{"compound": "TiS2", "space_group": "P-3m1, #164", "method": "PBE+D3(BJ)", "density of states within about 0.2 eV of the Fermi level [states/eV per atom]": 0.182, "mean Fermi velocity [10⁵ m/s]": 3.386, "shear modulus (Hill average) [GPa]": 35.51, "Young's modulus (Hill average) [GPa]": 84.69, "elastic constant C11 [GPa]": 147.4, "elastic constant C12 [GPa]": 28.51}
{"compound": "Ag2CuPb", "space_group": "Pmn21, #31", "method": "MS2", "remark": "doubtful: it includes the strain energy of another functional's geometry", "formation energy [eV per atom]": 0.14}
{"compound": "MgGa2O4", "space_group": "R3m, #160", "method": "PBEsol+D3", "remark": "doubtful: it includes the strain energy of another functional's geometry", "energy relative to the Fd-3m structure [meV/atom]": 26.34}
{"compound": "ZrSi", "space_group": "Fm-3m, #225", "system": "with the lattice vectors of ZrAs", "method": "rVV10", "density of states within about 0.2 eV of the Fermi level [states/eV per atom]": 0.264, "mean Fermi velocity [10⁵ m/s]": 4.247, "shear modulus (Hill average) [GPa]": 42.35, "Young's modulus (Hill average) [GPa]": 109.9, "elastic constant C11 [GPa]": 211.1, "elastic constant C12 [GPa]": 30.39}
{"compound": "TaNb3C2N2", "space_group": "R-3m, #166", "system": "+1.6% equibiaxial strain in (0001), other strain components zero", "method": "GGA-PBE", "mean distance to the nearest neighbour [Å]": 2.240, "shortest distance from N to its first shell of neighbours [Å]": 2.229, "longest distance from N to its first shell of neighbours [Å]": 2.271}
{"compound": "Pb2Rh2O5", "space_group": "P4/mmm, #123", "method": "SCAN", "remark": "doubtful: it includes the strain energy of another functional's geometry", "formation energy [eV per atom]": -0.84}
{"compound": "SnGeSi2O8", "space_group": "Cmm2, #35", "method": "r²SCAN", "remark": "doubtful: it includes the strain energy of another functional's geometry", "formation energy [eV per atom]": -2.24}
{"compound": "Sr3GeS", "space_group": "P3m1, #156", "system": "biaxial ε∥ = +2%, (0001) plane", "method": "AM05", "calculated smallest direct gap [eV]": 0.710}
{"compound": "GaAl4As5", "space_group": "Imm2", "system": "-0.5% uniaxial strain along [001]", "method": "HSE06@PBE", "calculated band gap [eV]": 1.99}
{"compound": "MgGeO2", "space_group": "P4mm, #99", "system": "under 3 GPa", "method": "rev-vdW-DF2", "change in volume [%]": -12.06}
{"compound": "LaBiFe2O6", "space_group": "R3", "system": "-1.5% biaxial strain in the (11-20) plane", "method": "GGA-PBE", "calculated smallest direct gap [eV]": 0.753, "observed": "unstrained LaBiFe2O6 (orthorhombic perovskite, Pnma): band gap = 2.17 eV (ceramic, UV-Vis-NIR diffuse reflectance)"}
{"compound": "perovskite GdScO3", "system": "+1.6% axial strain in the [010] direction", "method": "rigid-ion Morse (force field)", "volume [Å³ per atom]": 12.8, "observed": "unstrained GdScO3 (Pnma): volume = 12.47 Å³/atom (diffraction)"}